DFT results

diaspore (AlO2H) (space group No. 62) was studied in optB86b-vdW, where its calculated smallest direct band-gap energy E_g,dir equals 5.81 eV.
Cs2Sb (space group No. 62) was studied in optB88-vdW, where its formation energy per atom equals -0.55 eV atom⁻¹.
In experiments on BiPtLu (F-43m), the Debye temperature is 190 K (cubic half-Heusler, calorimetric, specific heat). Within PBEsol, half-Heusler BiPtLu is found to have a longitudinal sound speed of 3.50 km/s, a shear-wave speed of 1.84 km/s and a Debye temperature (Θ_D) of 213 K.
In experiments on Bi2Ca (Cmcm), the Debye temperature is 157 K (orthorhombic ZrSi2 type, single crystal, calorimetric, low-temperature specific heat in 500 Oe). Bi2Ca (space group No. 63) was studied in r2SCAN, where its longitudinal sound speed equals 2.76 km/s and its Debye temperature (Θ_D) equals 151 K.